Calculated properties

| Formula | Space group | Case | Functional | Result | measured |
|---|---|---|---|---|---|
| CaGeO$_3$ wollastonite | P-1 | - | r²SCAN+rVV10 | formation energy from the elements -2.57 eV atom⁻¹ | formation enthalpy = -1280 kJ/mol (298 K, thermochemical tables) |
| tetragonal SnAuPd | I4mm | point defect Cu$_{Au}$, on 1 of 9 sublattice sites | HISS | mean density of states in a window of roughly ±0.4 eV centred on E$_F$ 0.280 states/eV per atom | - |